{"compound": "ordered Sc0.4In0.2Al0.4N(010) surface", "space_group": "Imm2, no. 44", "system": "4.4 Å thick film", "method": "HSE", "mean distance to the nearest neighbour [Å]": 2.094, "distance between the film's outermost nuclei [Å]": 2.499, "shortest distance between two atoms [Å]": 1.988}
{"compound": "calcium zirconium phosphide (CaZrP2)", "space_group": "R3m, no. 160", "system": "(11-20) surface, 3.8 Å thick film", "method": "r²SCAN", "ionization potential [eV]": 4.59}
{"compound": "MgScZrIr intermetallic", "space_group": "F-43m, no. 216", "method": "r2SCAN+D3(BJ)-ATM", "formation energy [eV/atom]": -0.56}
{"compound": "vanadium manganese bromide (V2MnBr6)", "space_group": "C2/m, no. 12", "method": "r2SCAN+rVV10", "remark": "not the ground state", "mean spacing of the layers [Å]": 6.174}
{"compound": "RuNi4 intermetallic", "space_group": "I4/m, no. 87", "method": "HSE", "computed band gap [eV]": 0.00}
{"compound": "Ga2Ge2O7(010) surface", "space_group": "P2_1/c, no. 14", "system": "4.9 Å thick film", "method": "LDA", "remark": "doubtful: it includes the strain energy of another functional's geometry", "surface energy [J/m2]": 0.99}
{"compound": "ordered Sc2Zn3Si0.5Ge0.5", "space_group": "Fmm2, no. 42", "method": "r²SCAN", "density [g/cm³]": 5.502, "mean distance to the nearest neighbour [Å]": 2.595, "lattice constant a [Å]": 6.515, "lattice constant b [Å]": 8.492, "lattice constant c [Å]": 14.68, "mean distance from Si to its 3 nearest neighbours [Å]": 2.434}
{"compound": "HfCoNi4 intermetallic", "space_group": "F-43m, no. 216", "system": "neutral Co_Hf, supercell size: 24 atoms", "method": "r²SCAN", "density of states within about 0.4 eV of the Fermi level [states/eV per atom]": 0.905, "spin polarisation near the Fermi level [%]": -51.56, "net spin moment of the cell [μB]": 14.97, "largest spin moment on one atom [μB]": 2.143}
{"compound": "Au5Cu intermetallic", "space_group": "P-62m, no. 189", "system": "Ag_Au (next to 9 Au and 3 Cu), 1 in every 30 substituted", "method": "GGA-PBEsol", "substitution energy [eV]": -0.06}
{"compound": "strontium scandium silver telluride (SrScAgTe3)", "space_group": "P2_1/m, no. 11", "system": "(010) surface, 8.5 Å thick film", "method": "HSE", "computed smallest direct gap [eV]": 2.079}
{"compound": "ordered Ta0.5Nb0.5As0.125P0.875", "space_group": "Cm, no. 8", "system": "neutral Ta_Nb (site 3 of 4), 32-atom supercell, referenced to the pure elements", "method": "MS-PBEl", "remark": "doubtful: it includes the strain energy of another functional's geometry", "formation energy [eV]": 0.22}
{"compound": "Ba2Ca2SbBiS(100) surface", "space_group": "I4mm, no. 107", "system": "5.2 Å thick film", "method": "HSE", "computed smallest direct gap [eV]": 1.649}
{"compound": "Ba5Ta4O15", "space_group": "P-3m1", "system": "Gd substituting for Ba (site 1 of 3), 1 in 5", "method": "PBEsol+SOC", "remark": "doubtful", "net spin moment of the cell [μB]": 6.55, "largest spin moment on one atom [μB]": 6.536, "largest orbital moment on one atom, in size [μB]": 0.435}
{"compound": "YRuZn2", "space_group": "I4/mmm", "system": "neutral Ru vacancy, 32-atom cell, from the pure elements", "method": "MACE-MPA-0 (machine-learned potential)", "formation energy [eV]": 0.84}
{"compound": "wolframite-type MgMoO4", "space_group": "P2/c", "system": "(001) surface, 4.9 Å film", "observed": "bulk MgMoO4 (C2/m): band gap = 4.97 eV (single crystal, optical absorption edge)", "method": "TM", "computed band gap [eV]": 3.98}
{"compound": "Mg2ScZn intermetallic", "space_group": "P4mm, no. 99", "system": "(110) surface, 13.3 Å thick film", "method": "r2SCAN-L", "remark": "doubtful: it includes the strain energy of another functional's geometry", "surface energy [J/m2]": 0.93}
{"compound": "TiV2Si6", "space_group": "C222", "system": "(001) surface, 19.1 Å film", "method": "r2SCAN+D3(BJ)-ATM", "surface energy [J/m2]": 2.62}
{"compound": "Pb3Hg3SeTe4S", "space_group": "Cm", "method": "PET-OMAD-S (machine-learned potential)", "formation energy [eV/atom]": -0.18}
{"compound": "α-Co2Si(110) surface", "system": "5.8 Å thick film", "method": "HSE", "magnetic moment [μB/atom]": 1.00}
{"compound": "AsSe", "space_group": "Fm-3m, no. 225", "observed": "AsSe (P21/c): volume = 26.68 Å³/atom (diffraction)", "method": "HISS", "volume [Å³/atom]": 20.8}
{"compound": "pyrite-type PtP2", "space_group": "Pa-3, no. 205", "system": "Co_Pt, 1 in every 8 substituted", "method": "WC", "remark": "doubtful: it includes the strain energy of another functional's geometry", "substitution energy [eV]": 0.87}
{"compound": "strontium palladium zinc silicide (Sr2Pd4ZnSi3)", "space_group": "P-4m2, no. 115", "system": "Ga_Si (5-fold site), doped with 6.67% gallium", "method": "HSE", "density of states within about 0.4 eV of the Fermi level [states/eV per atom]": 0.359}
{"compound": "Cr", "space_group": "Im-3m", "system": "Ga substituting for Cr, 1 in 32", "method": "r²SCAN", "substitution energy [eV]": 0.01}
{"compound": "chalcopyrite CuGaTe2(110) surface", "system": "4.2 Å thick film", "method": "GGA-PBEsol", "mean distance to the nearest neighbour [Å]": 2.526, "distance between the film's outermost nuclei [Å]": 2.871, "shortest distance between two atoms [Å]": 2.492}
{"compound": "RuAl5 intermetallic", "space_group": "I4/mcm, no. 140", "system": "neutral Al_i, supercell size: 24 atoms", "method": "r²SCAN", "largest shift of a host atom [Å]": 0.188}
{"compound": "IrCo intermetallic", "space_group": "R-3m, no. 166", "system": "(10-11) surface, 9.1 Å thick film", "method": "PET-OMat-S (machine-learned potential)", "surface energy [J/m2]": 2.34}
{"compound": "infinite-layer SrCuO2", "system": "N_O, 1 in every 16 substituted", "method": "HSE", "remark": "doubtful: it includes the strain energy of another functional's geometry", "substitution energy [eV]": 4.99}
{"compound": "Ba4SbBr5(010) surface", "space_group": "C2/m, no. 12", "system": "9.8 Å thick film", "method": "r²SCAN", "surface energy [J/m2]": 0.35}
{"compound": "tantalum tungsten oxide (Ta2W2O11)", "space_group": "R-3m, no. 166", "system": "freestanding sheet, 1L", "method": "HSE06+D3(BJ)", "computed smallest direct gap [eV]": 4.415}
{"compound": "MgHg2Se3", "space_group": "Imm2", "system": "(010) surface, 12.9 Å film", "method": "BEEF-vdW", "computed band gap [eV]": 0.90}
{"compound": "indium aluminum antimonide (InAl5Sb6)", "space_group": "Pm, no. 6", "system": "neutral Sb_Al (site 5 of 5), supercell size: 24 atoms", "method": "LDA", "computed gap between filled and empty levels [eV]": 0.000}
{"compound": "TiPt5P", "space_group": "P4/mmm", "system": "Te substituting for P, 1 in 4", "method": "HSE", "density of states within about 0.4 eV of the Fermi level [states/eV per atom]": 0.490}